Simulation summary

tetragonal Ga3Co4Mo (P4/mmm) was studied in DFT (r2SCAN), where its elastic constant C33 equals 275.6 GPa, its elastic constant C44 equals 147.1 GPa, its Poisson's ratio (Hill average) equals 0.300, its longitudinal speed of sound in a polycrystal equals 6.137 km/s, its transverse speed of sound in a polycrystal equals 3.279 km/s and its elastic Debye temperature equals 479.3 K.
rhombohedral Ga5Ni2RhRu2 (R-3m) (-0.5% strain applied along the [0001] axis) was studied in PET-OMat-S (machine-learned potential), where its volume equals 13 Å³ per atom.
tetragonal AgPd2Ge (P4/mmm) was studied in PBEsol+SOC, where its density of states within about 0.2 eV of the Fermi level equals 0.574 states/eV per atom and its mean Fermi velocity equals 4.866 10⁵ m/s.
Within DFT (PBEsol), tetragonal Ni2AuCuCo (P4mm) (-0.8% isotropic strain within the (001) plane) is found to have a net magnetic moment of 0.5 μB per atom.
orthorhombic PtPdS4 (Pca21) was studied in DFT (PBEsol), where its formation energy equals -0.2 eV per atom.
Within hybrid DFT (HSE06), cubic Ti2Ta (Fd-3m) is found to have a formation energy of 0.2 eV per atom.
Within PET-MAD-S 1.6 (machine-learned potential), tetragonal Hg3RhHf2 (P4mm) is found to have a lowest optical phonon at the zone centre (negative if imaginary) of 45.73 cm⁻¹.
Within DFT (PBEsol), UCo2Ge2 (I4/mmm) (+1.6% biaxial strain in the (001) plane) is found to have a strain normal to the (001) plane of -1.861 %.
Sr2ZrO2Se2 (I4/mmm) (on the lattice of Sr2ZrO2S2) was studied in DFT (PBEsol), where its calculated smallest direct gap equals 1.487 eV.
In the lab, As2S3 (P-1) at ambient pressure shows a volume of 24.42 Å³/atom (diffraction). anorpiment (As2S3) (pressure: 2 GPa) was studied in PET-OMAD-S+D3(BJ) (machine-learned potential), where its volume equals 20 Å³ per atom.
Within PET-OMat-S (machine-learned potential), chalcopyrite SnCdP2 (I-42d) is found to have a volume of 26 Å³ per atom.
Within DFT (PBEsol), orthorhombic Pd3Ba2P3 (Immm) is found to have a bulk modulus of 96 GPa.
Within SevenNet-l3i5 (machine-learned potential), trigonal TiCdInCl6 (P312) (remark: without LO-TO splitting) is found to have a highest zone-center phonon frequency of 248 cm⁻¹.
MgIn2SiSe6 (R-3) was studied in DFT (r2SCAN), where its density equals 5.369 g/cm³, its mean distance to the nearest neighbour equals 2.554 Å, its lattice constant a equals 6.743 Å, its lattice constant c equals 17.81 Å and its mean distance from the In site to its 6 nearest neighbours equals 2.775 Å.
Within DFT (PBEsol), CaLi (Pm-3m) is found to have an elastic constant C44 of 12.48 GPa, a Poisson's ratio (Hill average) of 0.263, a longitudinal speed of sound in a polycrystal of 4.832 km/s, a transverse speed of sound in a polycrystal of 2.742 km/s and an elastic Debye temperature of 290.2 K.
tetragonal FeCuPb2O3S (P4/nmm) was studied in MACE-MPA-0 (machine-learned potential), where its volume equals 16 Å³ per atom.
BaZrPI (R3m) was studied in hybrid DFT (HSE06), where its calculated band gap equals 0.0 eV.
Within r2SCAN+D3(BJ), rhombohedral Mg2N (R-3m) is found to have a volume of 15 Å³ per atom.
tetragonal ZnLaCa (I4mm) (-1.6% strain applied along the [100] axis) was studied in TM, where its density of states within about 0.2 eV of the Fermi level equals 0.915 states/eV per atom and its mean Fermi velocity equals 2.652 10⁵ m/s.
monoclinic WNiO4 (P2/c) (+3% strain applied along the [010] axis) was studied in hybrid DFT (HSE06), where its longest distance from O to its first shell of neighbours equals 2.137 Å and its mean transverse strain equals -0.905 %.
In experiments on GaInS3 (P61), the band gap is 2.73 eV (imaging spectroscopic ellipsometry). hexagonal GaInS3 (P63/mmc) was studied in HSE03, where its calculated smallest direct gap equals 0.688 eV.
trigonal Ta4V2C3N3 (P3m1) was studied in r2SCAN+rVV10, where its formation energy equals -0.8 eV per atom.
tetragonal NaClF (I4/mmm) (-1.6% isotropic strain within the (110) plane) was studied in mBEEF, where its hole mass (harmonic mean over directions) equals 1.896 m_e.
orthorhombic SnPb4Se2Te3 (Imm2) (+4.5% equibiaxial strain in (010), other strain components zero) was studied in WC, where its mean electron effective mass equals 0.16 electron masses.
orthorhombic Ir2VTa3 (Fmm2) was studied in DFT (PBEsol), where its volume equals 16 Å³ per atom.
monoclinic Cd4Mg2Se2S3Te (Cm) was studied in hybrid DFT (HSE06), where its lattice constant a equals 22.07 Å, its lattice constant b equals 4.261 Å, its lattice constant c equals 7.392 Å, its density equals 4.461 g/cm³, its mean distance to the nearest neighbour equals 2.548 Å and its β of the conventional cell equals 109.5 °.
Within hybrid DFT (HSE06), Ni2AuCuSn4 (P-3m1) is found to have a bulk modulus of 104 GPa.
Within DFT (r2SCAN), TaIrP (Pnma) is found to have a density of 15.53 g/cm³, a mean distance to the nearest neighbour of 2.358 Å, a lattice constant a of 6.065 Å, a lattice constant b of 3.952 Å, a lattice constant c of 7.212 Å and a mean distance from the Ir site to its 4 nearest neighbours of 2.426 Å.
Within DFT (PBEsol), orthorhombic Zn3Ni2CoIr3Y6 (Imm2) (-0.75% strain applied along the [001] axis) is found to have a density of states within about 0.4 eV of the Fermi level of 0.670 states/eV per atom, an energy relative to the unstrained cell of 0.413 meV/atom and a uniaxial stress, positive in tension of -0.856 GPa.
Within SevenNet-0 (machine-learned potential), cubic PbCoRhTi (F-43m) (remark: not the ground state) is found to have a lowest optical phonon at the zone centre (negative if imaginary) of 70.80 cm⁻¹.
Within r2SCANh, PbRuO3 (P21/m) is found to have a calculated smallest direct gap of 1.224 eV.
In the lab, unstrained GaCo (Pm-3m) shows a volume of 11.92 Å³/atom (diffraction). B2 GaCo (Pm-3m) (+3.6% strain applied along the [001] axis) was studied in BLYP, where its volume equals 13 Å³ per atom.